Calculated properties

Zr2N2S (P-3m1), -1.2% biaxial strain in the (11-20) plane by DFT-PBEsol => volume per atom 14.1 Å³/atom [measured: unstrained Zr2N2S (P-3m1): volume = 14.43 Å³/atom (diffraction)]
Ti3CoPd2Ge3 (Amm2), -2% uniaxial strain along [001] by PET-MAD-S 1.6 (machine-learned potential) => volume per atom 14.8 Å³/atom
SnCdO2 (tin cadmium oxide) (P4mm) by PBE+D3 => volume per atom 18.3 Å³/atom
normal spinel Mg2O4Ti, at 10 GPa by DFT-PBEsol => volume per atom 9.9 Å³/atom
AsSiV6 (Pm-3), -1.5% uniaxial strain along [001] by DFT-r2SCAN => volume per atom 12.9 Å³/atom
ordered Ga0.75Al0.25As (Cm), +4.5% uniaxial strain along [001] by GFN1-xTB (tight binding) => volume per atom 23.8 Å³/atom
cubic BaTiO3 (Pm-3m), -1.5% biaxial strain in the (001) plane by DFT-PBEsol => volume per atom 12.4 Å³/atom [measured: unstrained BaTiO3 (Pm-3m): volume = 12.87 Å³/atom (diffraction)]
ordered Hg0.25Zn0.75Te (Cm) by DFT-PBE => volume per atom 32.3 Å³/atom
Ag (I4/mmm) by DFT-PBE => volume per atom 18.0 Å³/atom [measured: Ag (Fm-3m): volume = 16.87 Å³/atom (diffraction)]
CeFeCoGe2 (cerium iron cobalt germanide) (I-4m2) by SevenNet-l3i5 (machine-learned potential) => volume per atom 16.4 Å³/atom
ZrWB4 (zirconium tungsten boride) (P-6m2) by DFT-PBE => volume per atom 10.1 Å³/atom
Al2BN3 (P6_3mc), at 12 GPa by DFT-PBEsol => volume per atom 8.6 Å³/atom
ordered Mg0.25Cd0.25Zn0.5O (Amm2), -0.75% uniaxial strain along [010] by r2SCAN+D3(BJ) => volume per atom 13.3 Å³/atom
HfCo5NiGe6 (hafnium cobalt nickel germanide) (Cmm2), +2.25% uniaxial strain along [100] by DFT-PBEsol => volume per atom 12.9 Å³/atom
Ta2WPtSi4 (tantalum tungsten platinum silicide) (Pm), -0.75% uniaxial strain along [010] by PET-OMAD-S (machine-learned potential) => volume per atom 14.8 Å³/atom
ordered NbAs0.25P0.75 (C2) by DFT-PBEsol => volume per atom 15.9 Å³/atom
Nb2WO6 (P42/mnm) by PET-OMat-S (machine-learned potential) => volume per atom 12.3 Å³/atom
Ru5Pt intermetallic (P-6m2) by DFT-PBEsol => volume per atom 13.6 Å³/atom
YGaO3 (yttrium gallium oxide) (R32), R32 order with 57% unlike pairs by DFT-r2SCAN => volume per atom 12.1 Å³/atom
Ba2GaTaO6 (barium gallium tantalum oxide) (P4/mmm) by DFT-PBE => volume per atom 13.7 Å³/atom
Ag2Ba2BiP (P-6m2) by SevenNet-0 (machine-learned potential) => volume per atom 30.7 Å³/atom
ordered Sn2.25Ge0.75O4 (C222) by DFT-PBEsol => volume per atom 15.1 Å³/atom
CdGaGeH (P3m1) by DFT-PBE => volume per atom 18.7 Å³/atom
As3In6PSb2 (P3m1), -1.2% biaxial strain in the (0001) plane by DFT-PBE => volume per atom 24.8 Å³/atom
ZrMoIr2Si2 (zirconium molybdenum iridium silicide) (Pmc2_1) by DFT-r2SCAN => volume per atom 15.1 Å³/atom
ScAlO3 (scandium aluminum oxide) (R-3c), at 10 GPa by PET-OMat-S (machine-learned potential) => volume per atom 9.2 Å³/atom [measured: ScAlO3 (Pnma) at ambient pressure: volume = 9.30 Å³/atom (diffraction)]
CdCoAsCl (R3m), at 1 GPa by PET-MAD-S 1.6 (machine-learned potential) => volume per atom 19.8 Å³/atom
ScInO3 (scandium indium oxide) (R3c), -0.5% biaxial strain in the (10-10) plane by MACE-MPA-0 (machine-learned potential) => volume per atom 12.6 Å³/atom
Ta2Ag intermetallic (P-3m1) by DFT (LDA) => volume per atom 17.0 Å³/atom
Ge5Si7 (Cm), +1% biaxial strain in the (001) plane by MACE-MPA-0 (machine-learned potential) => volume per atom 21.7 Å³/atom
CHf3N2 (C2/m), -2% biaxial strain in the (001) plane by DFT-r2SCAN => volume per atom 11.4 Å³/atom
Ga2NP (R3m) by DFT-PBEsol => volume per atom 15.5 Å³/atom